First-principles data

Ta-Ir compound TaIr (Pm-3m, cubic) by LDA → mean atomic volume 16 A^3/atom [lab value: TaIr (Pmma): volume = 15.47 Å³/atom (diffraction)]
K<sub>2</sub>PbBr<sub>6</sub> (potassium lead bromide) (I4/m, tetragonal) by GGA-PBEsol → lowest Γ-point phonon frequency excluding acoustic modes (imaginary reported as negative) 20.22 cm⁻¹, energy at which optical absorption first reaches 10 per micrometre 1.283 eV, power reflection coefficient at 589 nm 10.43 %, real part of the complex refractive index at 589 nm 1.435, k at 589 nm 0.692, real part of the complex refractive index at 193 nm 1.725
Fe<sub>6</sub>CN<sub>2</sub> (P-31m, trigonal), at p = 5 GPa by GGA-PBEsol → relative volume change -1.875 %
Li<sub>5</sub>PO<sub>5</sub> (C2/m, monoclinic) by GGA-PBEsol (remark: doubtful) → effective mass of electrons 0.78 mₑ
Sr3Sb2P (P-62m) by SCAN (remark: doubtful: the gap is so narrow that the bands may be crossed or inverted) → theoretical E<sub>gap</sub> 0.1 eV
Fr<sub>2</sub>TiH<sub>6</sub> (francium titanium hydride) (P-3m1, trigonal) by HSE → volumetric mass density 4.533 g/cm³, average nearest-neighbor distance ⟨d<sub>NN</sub>⟩ 2.137 Å, lattice parameter a 6.367 Å, unit-cell parameter c 5.216 Å, average nearest-neighbor distance at the 6-coordinate Ti site 1.820 Å
LaCuSb (lanthanum copper antimonide) (P6<sub>3</sub>/mmc, hexagonal) by r²SCAN → average DOS within approximately ±0.4 eV of the Fermi level 0.166 states/eV per atom
VCrCl<sub>4</sub>I<sub>2</sub> (C2/m, monoclinic) by PBEsol+DMFT (remark: not the ground state) → theoretical E<sub>gap</sub> 0.0 eV
TiCl<sub>2</sub> (titanium(II) chloride) (Fmm2, orthorhombic), +0.5% (010) biaxial strain by LDA (remark: doubtful) → effective mass of electrons 0.97 mₑ
Fe-Ni compound FeNi (P4/mmm, tetragonal), at the lattice parameters of FePt by LDA → net spin moment 1.7 μB/atom [lab value: unstrained Fe0.5Ni0.5 (alloy, Fm-3m): saturation moment per atom = 1.69 μB (experimental value quoted from Swartzendruber et al.)]
Co<sub>8</sub>P<sub>8</sub>Te<sub>5</sub>Se<sub>3</sub> (P1, triclinic), -1% (001) biaxial strain by r²SCAN (remark: doubtful: the cell isn't fully relaxed) → theoretical E<sub>gap</sub> 0.6 eV
Ag<sub>2</sub>HgSiS<sub>2</sub>Te<sub>2</sub> (C2, monoclinic) by PET-MAD-S 1.6 (machine-learned potential) → lowest Γ-point phonon frequency excluding acoustic modes (imaginary reported as negative) 23.73 cm⁻¹
SrCaNI (P-3m1, trigonal), P3m1 ordering, 50% unlike pairs by HSE → volumetric mass density 4.488 g/cm³, average nearest-neighbor distance ⟨d<sub>NN</sub>⟩ 2.757 Å, lattice parameter a 3.900 Å, unit-cell parameter c 30.18 Å
RuO<sub>2</sub> (ruthenia) (P4<sub>2</sub>/mnm, tetragonal), -3% (001) biaxial strain by optB88-vdW → average DOS within approximately ±0.2 eV of the Fermi level 0.557 states/eV per atom, elastic strain energy 26.23 meV atom⁻¹, average in-plane normal stress (+ tensile, − compressive) -13.76 GPa
Ti2PtNiGe2 (R3m) by r²SCAN → orientationally averaged effective hole mass (harmonic average) 0.922 mₑ, G<sub>H</sub> 76.09 GPa, VRH-averaged elastic modulus E 197.3 GPa, single-crystal elastic constant C11 267.3 GPa, single-crystal elastic constant C12 112.4 GPa
PbCuAsS4 (C2) by BEEF-vdW → average DOS within approximately ±0.4 eV of the Fermi level 0.399 states/eV per atom
VTe<sub>2</sub> (vanadium(IV) telluride) (P6<sub>3</sub>mc, hexagonal), at p = 1 GPa by r2SCAN+rVV10 (remark: doubtful) → mean atomic volume 26 A^3/atom [lab value: VTe2 (C2/m) at ambient pressure: volume = 24.47 Å³/atom (diffraction)]
Hf<sub>3</sub>VN (hafnium vanadium nitride) (C2/m, monoclinic) by vdW-DF2 → average DOS within approximately ±0.2 eV of the Fermi level 0.787 states/eV per atom
HfTi<sub>3</sub>O<sub>8</sub> (hafnium titanium oxide) (Cm, monoclinic), +2% (100) biaxial strain by PBE0 → theoretical E<sub>gap</sub> 4.4 eV
Pd-Cu-Ga compound Pd<sub>2</sub>CuGa (P4/mmm, tetragonal) by r²SCAN → lowest Γ-point phonon frequency excluding acoustic modes (imaginary reported as negative) 110.6 cm⁻¹
Re-Ir-Ni-Ga compound Re<sub>2</sub>IrNi<sub>3</sub>Ga<sub>2</sub> (P-4m2, tetragonal) by PBEsol+DMFT → theoretical E<sub>gap</sub> 0.0 eV
NaBrF<sub>2</sub> (R-3m, rhombohedral) by HSE06+BSE → binding energy of the first direct exciton 2.663 eV
MgZn<sub>3</sub>W<sub>4</sub>S<sub>16</sub> (magnesium zinc tungsten sulfide) (C2, monoclinic) by HSE → theoretical smallest direct gap 1.099 eV
Sc<sub>3</sub>AlGaN<sub>5</sub> (scandium aluminum gallium nitride) (Imm2, orthorhombic) by GGA-PBEsol (remark: doubtful) → average high-frequency dielectric constant 9.644, static refractive index n(0) averaged over directions 3.106
Ca<sub>2</sub>GaNbO<sub>6</sub> (calcium gallium niobium oxide) (I4/m, tetragonal) by GGA-PBEsol (remark: doubtful: two programs disagree under PBEsol) → orientationally averaged effective hole mass (harmonic average) 2.134 mₑ
Au4Zn4Ge (I4/mmm) by MACE-MPA-0 (machine-learned potential) → single-crystal elastic constant C44 2.18 GPa, VRH Poisson's ratio 0.481
Pt-Pd-Ni compound PtPd<sub>2</sub>Ni<sub>6</sub> (C2/m, monoclinic) by AM05 → average DOS within approximately ±0.2 eV of the Fermi level 1.662 states/eV per atom, near-E<sub>F</sub> spin polarization -73.21 %, maximum local spin moment 0.727 μB
TiCo<sub>2</sub>PdSi<sub>4</sub> (titanium cobalt palladium silicide) (Pm, monoclinic) by GGA-PBEsol → average DOS within approximately ±0.2 eV of the Fermi level 0.481 states/eV per atom
Y2Ga2Ti2N (I4/mmm) by PET-MAD-S 1.6 (machine-learned potential) → G<sub>H</sub> 13.74 GPa, VRH-averaged elastic modulus E 38.19 GPa, single-crystal elastic constant C11 108.8 GPa, single-crystal elastic constant C12 35.75 GPa, single-crystal elastic constant C13 21.72 GPa, single-crystal elastic constant C33 144.3 GPa
HgZn4SeTe4 (Cm), at 3 GPa by vdW-DF-cx → theoretical smallest direct gap 0.747 eV
Hf-Pt-Cu compound Hf<sub>2</sub>Pt<sub>3</sub>Cu<sub>3</sub> (Pmmm, orthorhombic) by r²SCAN → mean atomic volume 15 A^3/atom
Ba2Ag2HfS5 (C2/m) by GGA-PBEsol (remark: doubtful: the gap is so narrow that the bands may be inverted) → effective mass of electrons 0.40 mₑ